Simulation summary

Task: estimate the PET-OMAD-S (machine-learned potential) result for Mg2PbSiPAs3 (P1).
Answer: atomic volume 25.4 Å³/atom

Q: What does r²SCAN+D3(BJ) give for NS (P21/c) (at 3 GPa)?
A: The atomic volume is 14.7 Å³/atom.

Task: estimate the r²SCAN+D4 result for AgAlS2 (Pna21) (at 4 GPa).
Answer: atomic volume 20.0 Å³/atom
Measurements on AgAlS2 (P3m1) at ambient pressure find a volume of 18.14 Å³/atom (diffraction).

Q: What does r²SCAN give for Ac3LuO6 (Cm)?
A: The atomic volume is 17.4 Å³/atom.

Q: What does GGA-PBEsol give for ScAlRh2 (Immm)?
A: The atomic volume is 14.6 Å³/atom.

Q: What does r²SCAN+rVV10 give for TiF2 (R3m)?
A: The atomic volume is 11.3 Å³/atom.
Experimentally, TiF2 (Fm-3m) has a volume of 11.42 Å³/atom (diffraction).

Task: estimate the GGA-PBEsol result for RbBiTe2 (R-3m).
Answer: atomic volume 37.8 Å³/atom

Task: estimate the GGA-PBEsol result for ordered Mg0.25Cd0.75S0.75Se0.25 (Pm).
Answer: atomic volume 25.0 Å³/atom

Q: What does GGA-PBEsol give for ordered Cd0.25Hg0.75Te (R3m)?
A: The atomic volume is 34.4 Å³/atom.

Task: estimate the r²SCAN result for KBaRu2O6 (Pmmm) (remark: doubtful).
Answer: atomic volume 12.5 Å³/atom

Task: estimate the SevenNet-0 (machine-learned potential) result for Zn5S4Te (I-4m2).
Answer: atomic volume 21.9 Å³/atom

Task: estimate the LDA result for CsSrSb (P4/nmm).
Answer: atomic volume 43.7 Å³/atom

Task: estimate the HISS+SOC result for Cs2SnCl2I2 (I4/mmm) (-0.8% biaxial strain parallel to (100)).
Answer: atomic volume 42.6 Å³/atom

Q: What does r²SCAN+D3(BJ)-ATM give for LiI (P63/mmc)?
A: The atomic volume is 31.3 Å³/atom.
In experiments on LiI (Fm-3m), the volume is 27.00 Å³/atom (diffraction).

Task: estimate the HSE03 result for HfPtZn (Cmcm).
Answer: atomic volume 17.2 Å³/atom

Q: What does rev-vdW-DF2 give for HfTiInN (P-3m1)?
A: The atomic volume is 15.5 Å³/atom.

Q: What does MACE-MPA-0 (machine-learned potential) give for V2Ir3Sn (P4/mmm)?
A: The atomic volume is 15.1 Å³/atom.

Q: What does HISS+SOC give for ordered GaP0.8Sb0.2 (R3m) (at 6 GPa)?
A: The atomic volume is 20.2 Å³/atom.

Task: estimate the HSE06+D3 result for Y2H2SeS3 (Pm).
Answer: atomic volume 22.5 Å³/atom

Q: What does LDA give for ordered Sc4ZrZn0.5Hg0.5 (I4/mmm) (+2% strain applied along the [110] axis)?
A: The atomic volume is 21.2 Å³/atom.

Q: What does GGA-PBEsol give for AuGaSeTe (Cc)?
A: The atomic volume is 26.7 Å³/atom.

Q: What does GGA-PBEsol give for BaAuZn3 (I4mm)?
A: The atomic volume is 21.4 Å³/atom.

Q: What does r²SCAN give for ordered MgSe0.5Te0.5 (P3m1) (-1.5% biaxial strain parallel to (0001))?
A: The atomic volume is 29.3 Å³/atom.

Q: What does MACE-MPA-0 (machine-learned potential) give for CuV2O6 (P-1)?
A: The atomic volume is 13.5 Å³/atom.